First-principles data

When RaAs2O6 (P-31m) is calculated with PET-MAD-S 1.6 (machine-learned potential), the shear modulus (Hill average) is 54.85 GPa, the Young's modulus (Hill average) is 140.4 GPa, the elastic constant C11 is 225.2 GPa, the elastic constant C12 is 80.38 GPa, the elastic constant C13 is 61.05 GPa and the elastic constant C33 is 136.6 GPa.

When Ca2ZrBiO6 (P21/c) is calculated with SevenNet-l3i5 (machine-learned potential), the bulk modulus is 130 GPa.

We ran r²SCAN+D3(BJ) on C6H12N2S4 (#2) and found that its calculated smallest direct gap is 0.710 eV.

We ran B1WC on AlRbSe2O8 (#164) (external pressure of 4 GPa) and found that its calculated smallest direct gap is 4.978 eV.

When Ga4InP4Sb (#44) is calculated with vdW-DF3-opt1 (remark: doubtful: it includes the strain energy of another functional's geometry), the formation energy is -0.3 eV per atom.

When Y2Se3 (#148) is calculated with GLLB-SC, the calculated smallest direct gap is 3.934 eV.

We ran PBEsol+DMFT on NbTe4 (P4/mcc) (-0.75% biaxial strain in the (100) plane) and found that its largest lasting moment of a d shell in the paramagnet is 0.044 μB, its largest instantaneous moment of a d shell is 1.740 μB and its mass enhancement of the quasiparticles is 1.056.

We ran DFT-LDA on BiNiV (#194) (remark: not the ground state; doubtful: it includes the strain energy of another functional's geometry) and found that its formation energy is 0.3 eV per atom.

When AlInCaSe4 (#82) is calculated with SevenNet-0 (machine-learned potential) (remark: doubtful: it relaxed to a cell whose proportions differ from the given one's by over 8%), the volume is 31 Å³ per atom.

When AlMg2NaSeS3 (#8) is calculated with HSE06 hybrid DFT, the calculated band gap is 4.1 eV.

In the lab, Mn5Si2 (P41212) shows a volume of 12.35 Å³/atom (diffraction). We ran PET-OMat-S (machine-learned potential) on Mn5Si2 (#12) and found that its volume is 11 Å³ per atom.

When Au3SrBaGe4As (#25) is calculated with DFT (PBEsol), the formation energy is -0.5 eV per atom.

We ran HSE06 hybrid DFT on Mg2CaS3 (#12) (remark: doubtful) and found that its mean electron effective mass is 0.42 electron masses.

When Cd4CsN2As (#123) is calculated with optPBE-vdW, the reflectance at 589 nm is 36.28 %, the refractive index at 589 nm is 3.371, the extinction coefficient at 589 nm is 1.434, the refractive index at 193 nm is 1.106 and the extinction coefficient at 193 nm is 1.645.

We ran HSE06 hybrid DFT on CoCsS2 (#71) (biaxial ε∥ = -2.25%, (100) plane) (remark: doubtful: the run may have ended in a false, metastable or unconverged electronic or spin state) and found that its net magnetic moment is 0.3 μB per atom.

We ran PET-OMat-S+D3(BJ) (machine-learned potential) on GaIn2BP4 (#38) and found that its volume is 20 Å³ per atom.